Calculations on hexagonal Bi₅Ti₃Cs (space group No. 191) with LDA yield a bulk modulus of 33 GPa.

Calculations on orthorhombic CdHgSBr (space group No. 65) with r²SCAN yield an average volume per atom of 27.8 Å3/atom.

With mBJ, we obtain for orthorhombic HgBaSe₂ (space group No. 26) (based on the r²SCAN-rVV10 crystal structure) a calculated VBM–CBM gap of 1.42 eV. In experiments on it, the band gap is 1.56 eV (optical diffuse reflectance spectroscopy).

Calculations on cotunnite-type PbBr₂ (space group No. 62) (based on the r²SCAN-rVV10 crystal structure) with an optimally tuned hybrid with spin-orbit coupling yield a calculated min. direct gap of 4.15 eV. In experiments on it, the optical gap is 3.93 eV (8 K, two-photon excitation spectroscopy).

With revPBE, we obtain for dhcp La (space group P63/mmc) a G_iso of 14.8 GPa, an E_iso of 36.7 GPa, a ν (polycrystalline) of 0.243, an elastic constant C11 of 44.9 GPa, an elastic constant C12 of 16.1 GPa and an elastic constant C13 of 10.9 GPa. In experiments on La (P63/mmc), the shear modulus is 14.9 GPa (dhcp), the Young's modulus is 38.44 GPa (A3 (hexagonal)) and the Poisson's ratio is 0.288 (derived from other measured elastic data).

Calculations on infinite-layer NiLaO₂ with PBE0 yield an average volume per atom of 13.1 Å3/atom.

Calculations on tetragonal Ru₂USi₂ (space group No. 139) with r2SCAN+rVV10 yield an average volume per atom of 16.4 Å3/atom. In the lab, it shows a volume of 16.30 Å³/atom (diffraction).

With r2SCAN0, we obtain for Ca3Al2Si3O12 (space group Ia-3d) (remark: of the electrons alone, at long wavelengths) an optical refractive index of 1.70 and a birefringence δ of 0.000. When it is measured, the refractive index is 1.734 (at 589 nm).